| compound | space group | method | energy of formation [eV per atom] | expt. |
|---|---|---|---|---|
| Hf2CS MAX phase | P63/mmc | PBE | -1.32 | - |
| NaGdF4 | I41/a | PBE | -3.64 | NaGdF4 (alloy, P-6): formation enthalpy -2306 kJ/mol (298 K, oxide melt solution calorimetry) |
| NaLiS | P4/nmm | r2SCAN+rVV10 | -1.41 | - |
| Mn2CuBi2 | P-6m2 | r²SCAN | 0.14 | - |
| Cs2Al2S3Br2 | P-43m | PBE | -1.39 | - |
| tetragonal K2SnCl6 | P4/mnc | PBE | -1.50 | K2SnCl6 (Fm-3m): formation enthalpy -362.9 kcal/mol, or -1.749 eV/atom (single crystal) |
| K2CoZrO4 | I-4 | r2SCAN+U | -2.32 | - |
| MgMn2MoO6 | R3 | r²SCAN | -2.26 | - |
| NaPdTiCl7 | C2/m | r2SCAN+U | -1.43 | - |
| TaNbO5 | Cc | r2SCAN+rVV10 | -3.03 | - |
| GaPO4 | Cmcm | PBE | -2.03 | GaPO4 (trigonal, P3121): formation enthalpy -1413 kJ/mol, or -2.441 eV/atom |
| NaNbN2 | I41/amd | r²SCAN | -0.79 | - |